DFT results

formula	space group	system	measured	theory	result
BaAlBr$_{6}$	Fm$\bar{3}$m, No. 225	on the lattice of CaAlBr6	-	HSE06	electronic DOS in a window of about ±0.2 eV centered on the Fermi energy 0.937 states/eV per atom
MoP	P6$_{3}$/mmc, No. 194	-2% biaxial strain in the (0001) plane	unstrained MoP (P-6m2): volume 14.35 Å³/atom (diffraction)	r2SCAN	mean atomic volume 14.1 Å³/atom
HfZr3Ni2Ge2Si2	Cm	-	-	MACE-MPA-0 (machine-learned potential)	mean atomic volume 16.4 Å³/atom
V$_{6}$WSi	Pm$\bar{3}$, No. 200	-	-	SevenNet-0 (machine-learned potential)	compression modulus 206 GPa